Benchmark for Cs3Mo2Cl9 (P63/mmc)

Volume
- measured: 29.37 Å³/atom (diffraction)
- measured: 29.07 Å³/atom (diffraction)
- calculated, r²SCAN+U+rVV10: 29.2 Å³/atom